Calculated properties

delta-Ga₃Ni₅ was studied in r2SCAN, where its volume equals 11.5 Å³/atom. In experiments on it, the volume is 11.92 Å³/atom (diffraction). Within r2SCAN+U, Ba2Co2O5 [Pba2] is found to have a net magnetic moment of 0.00 μB/atom.